Calculated properties

formula & space group & system & theory & work function φ [eV] & experiment \\
\hline
MoIr$_{5}$ intermetallic & Cmmm & (111) slab & r2SCAN meta-GGA & 4.92 & - \\
zirconium telluride (Zr$_{2}$Te) & Pnma & (100) slab & r2SCAN meta-GGA & 3.79 & - \\
calcium bismuth oxide (Ca$_{3}$Bi$_{2}$O) & Pbam & (100) slab & r2SCAN meta-GGA & 2.98 & - \\
TiVCu$_{2}$ intermetallic & P4/nmm & (001) slab & r2SCAN meta-GGA & 3.75 & - \\
erbium osmium aluminum silicide (Er$_{2}$OsAl$_{4}$Si$_{2}$) & I4/mmm & (001) slab & r2SCAN meta-GGA & 3.14 & - \\
Ta6NbW3 & P21/m & (10-2) surface & r2SCAN meta-GGA & 4.78 & - \\
1T-TiTe2 & P-3m1 & (0001) surface & vdW-DF3-opt2 & 5.10 & TiTe2 (1T-CdI2 type, P-3m1): work function = 5.5 eV ((001) face, very-low-energy electron diffraction) \\
Fe$_{5}$Pt$_{3}$ intermetallic & P4/mmm & (103) slab & r2SCAN meta-GGA & 4.57 & - \\